First-principles data

[MEAM (force field)] Ti [P6/mmm], at 4 GPa: mean atomic volume = 17 Å^3/atom [lab value: Ti (P63/mmc) at ambient pressure: volume = 17.66 Å³/atom (diffraction)]
[PBEsol] ordered Hg0.5Zn0.5Te [P2, No. 3]: mean atomic volume = 28 Å^3/atom
[vdW-DF] HfTaC2 [P2/m, No. 10], uniaxially strained by +3.6% along [100]: mean atomic volume = 12 Å^3/atom
[PBEsol] Li3Co2TaO6 [C2/m, No. 12]: mean atomic volume = 9 Å^3/atom
[PBE+U] Sr3LaV2O9 [P63/mmc]: mean atomic volume = 15 Å^3/atom
[PET-OMAD-S (machine-learned potential)] cadmium pyroborate (Cd2B2O5) [P-1, No. 2], +1% biaxial strain parallel to (010): mean atomic volume = 12 Å^3/atom [lab value: unstrained Cd2B2O5 (P-1): volume = 11.68 Å³/atom (293 K, diffraction)]
[EAM (force field)] FeNi7 [Fm-3m, No. 225]: mean atomic volume = 11 Å^3/atom
[PBE+U] Ca2CrSbO5 [Ima2]: mean atomic volume = 14 Å^3/atom
[LDA] CoCuAl2 [P4/mmm, No. 123], uniaxially strained by +3% along [001]: mean atomic volume = 12 Å^3/atom
[PBE+D3(BJ)] Ta4S3Se5 [Pm]: mean atomic volume = 21 Å^3/atom
[r2SCAN] 2H-gallium antimonide, under 2 GPa pressure: mean atomic volume = 28 Å^3/atom
[PBEsol] Ga3P2As [P3m1, No. 156], under 6 GPa pressure: mean atomic volume = 20 Å^3/atom